Computed values

When Ra2H2S [No. 164] is calculated with HSE06, the calculated smallest valence-to-conduction band separation at the same k-point is 3.35 eV, the calculated band gap with SOC is 3.26 eV and the calculated E_g^dir (with SOC) is 3.26 eV.
When Tb2Pd2In [P4/mbm] is calculated with r2SCAN, the L* is 75, the CIELAB a* is 2, the color parameter b* is 0.00 and the metric chroma C*_ab is 2.
When Sc5NbRu6 [Immm] is calculated with r2SCAN, the atomic volume is 16.2 Å3/atom.
When CaCu2Al2 [No. 129] is calculated with r2SCAN, the atomic volume is 17.8 Å3/atom.
We ran r2SCAN on KInGeO4 [No. 11] and found that its shortest Ge–O bond length is 1.74 Å, its shortest In–O bond length is 2.16 Å and its shortest K–O bond length is 2.54 Å.
When Cr3Ru [No. 123] is calculated with r2SCAN, the volume-specific absorption cross-section σ_abs/V of a small sphere in H₂O (400–700 nm) is 6.9 μm²/μm³ and the volume-specific absorption cross-section σ_abs/V of a small sphere in H₂O (700–1350 nm) is 3.2 μm²/μm³.
We ran r2SCAN on SmPdGa [No. 62] and found that its worst-axis resistivity scaling figure of merit ρ_0 × λ is 26.7 ×10⁻¹⁶ Ω m².
When SrCaSb2As2 [No. 6] is calculated with r2SCAN+rVV10, the modulus of rigidity (G) is 26.6 GPa, the elastic modulus is 66.5 GPa, the Poisson's ratio σ is 0.25, the theoretical density is 5.31 g/cm³, the bulk modulus −V(∂P/∂V) is 42.8 GPa and the A_U is 0.55.
When Mg2Pd8Sn [No. 12] is calculated with r2SCAN, the mean imaginary dielectric constant ε₂ due to interband transitions at wavelengths of 800 to 2500 nm is 38.
When ZrCl3 [C2/m] is calculated with r2SCAN+rVV10, the atomic volume is 25.4 Å3/atom.
We ran r2SCAN+rVV10 on RbHoSe2 [R-3m] and found that its Pugh ratio (K/G) is 1.60, its longitudinal sound velocity is 3.71 km s⁻¹, its transverse elastic wave velocity v_t is 2.17 km s⁻¹, its v_m is 2.40 km s⁻¹, its Debye temp. is 231 K and its amorphous limit of the lattice thermal conductivity is 0.47 W/mK.
We ran r2SCAN+rVV10 on C6H9GdO9 [No. 4] and found that its atomic volume is 9.4 Å3/atom. As measured, C6H9GdO9 (P21) has a volume of 9.77 Å³/atom (150 K, diffraction).
We ran r2SCAN on MoCr2Rh5 [I4/mmm] and found that its average Bader charge of Mo is 0.62 e, its average Bader charge of Cr is 0.92 e and its average Bader charge of Rh is -0.49 e.
We ran r2SCAN on Nb6IrPt [No. 200] and found that its DOS at E_F with SOC is 0.83 per eV per atom and its cohesive energy per atom with spin-orbit coupling (SOC) is 6.69 eV atom⁻¹.
We ran r2SCAN on Y2Ta2C3 [No. 12] and found that its ħω_p is 3.25 eV, its √⟨v_F²⟩ is 3.80 ×10⁵ m/s, its ρλ is 19.8 ×10⁻¹⁶ Ω m², its minimum plasma frequency is 2.10 eV, its largest principal value of ω_p is 4.38 eV and its electrical resistivity times electron mean free path (ρ·λ) for transport along the best axis is 11.0 ×10⁻¹⁶ Ω m².
We ran r2SCAN+rVV10 on RbAuI2Br [No. 12] and found that its hole effective mass along the b axis is 0.19 m_e, its effective mass of holes at 4° to the c-axis is 0.20 m_e and its hole eff. mass (4° from bc-plane normal) is 1.6 m_e.